Q: What does PBE give for HfCl₂ (#62)?
A: The volume is 25.8 Å³/atom.

Task: estimate the r2SCAN result for WBO3 (R-3c).
Answer: volume 10.0 Å³/atom

Task: estimate the PBE result for LaGe₂ (#227).
Answer: volume 22.7 Å³/atom

Q: What does r2SCAN+rVV10 give for AgPbSeF (#166)?
A: The volume is 21.5 Å³/atom.

Q: What does r2SCAN give for Ba₂Mn₃ZnP₄ (#21)?
A: The volume is 21.4 Å³/atom.

Task: estimate the r2SCAN result for LiAlS2 (P212121).
Answer: volume 20.5 Å³/atom

Q: What does PBE give for Ca₃Ag₂Al₇ (#166)?
A: The volume is 20.5 Å³/atom.
As measured, it has a volume of 20.31 Å³/atom (diffraction).

Task: estimate the r2SCAN result for USbN (P4/nmm).
Answer: volume 21.4 Å³/atom

Task: estimate the r2SCAN result for Mn₃Sb₂As (#63).
Answer: volume 20.2 Å³/atom

Task: estimate the PBE result for Th7Fe3 (P63mc).
Answer: volume 25.3 Å³/atom

Task: estimate the r2SCAN result for AgF₃ (#178).
Answer: volume 14.1 Å³/atom

Q: What does r2SCAN give for NbCoSn (F-43m)?
A: The volume is 17.4 Å³/atom.
In the lab, it shows a volume of 17.53 Å³/atom (diffraction).

Task: estimate the PBE+U result for NiVO(PO4) (C2/c).
Answer: volume 11.3 Å³/atom

Q: What does r2SCAN give for orthorhombic Ca₂Sn?
A: The volume is 31.9 Å³/atom.

Task: estimate the r2SCAN+rVV10 result for KRuP (#198).
Answer: volume 21.6 Å³/atom

Task: estimate the HSE06 result for KNaMg₂F₆ (#225).
Answer: volume 12.4 Å³/atom

Task: estimate the r2SCAN+U+rVV10 result for VO (#59).
Answer: volume 9.9 Å³/atom
In the lab, VO (Fm-3m) shows a volume of 8.57 Å³/atom (diffraction).

Q: What does r2SCAN give for KAgBi (#187)?
A: The volume is 29.2 Å³/atom.

Task: estimate the r2SCAN+rVV10 result for PtZrSe₂S₂ (#166).
Answer: volume 23.0 Å³/atom

Q: What does r2SCAN+U give for BaSrCo2O6 (P-6m2)?
A: The volume is 12.6 Å³/atom.

Task: estimate the r2SCAN result for MnPtBe (#129).
Answer: volume 13.8 Å³/atom

Task: estimate the PBE+U result for MnF3 (C2/m).
Answer: volume 13.2 Å³/atom
When MnF3 (C2/c) is measured, the volume is 12.55 Å³/atom (diffraction).

Q: What does r2SCAN give for YMgB8 (Cmmm)?
A: The volume is 9.9 Å³/atom.

Task: estimate the r2SCAN+U result for CrRuCl₆ (#11).
Answer: volume 23.4 Å³/atom

Task: estimate the PBE result for K₃MnTe₄Br (#140).
Answer: volume 41.4 Å³/atom

Task: estimate the r2SCAN+rVV10 result for Ag2SbAsS4 (P1).
Answer: volume 21.6 Å³/atom

Task: estimate the r2SCAN result for LuCo2B2 (I4/mmm).
Answer: volume 11.0 Å³/atom

Q: What does r2SCAN+U give for Cs₂KNiF₆ (#139)?
A: The volume is 17.8 Å³/atom.

Q: What does r2SCAN give for Be2MoN3 (P63/mmc)?
A: The volume is 8.6 Å³/atom.

Q: What does PBE give for Mg2PtSi (P63/mmc)?
A: The volume is 17.2 Å³/atom.
In the lab, it shows a volume of 16.73 Å³/atom (diffraction).

Task: estimate the r2SCAN+U result for RaNiMn₂O₆ (#8).
Answer: volume 13.8 Å³/atom

Q: What does PBE give for Rb₃ScBr₆ (#14)?
A: The volume is 39.4 Å³/atom.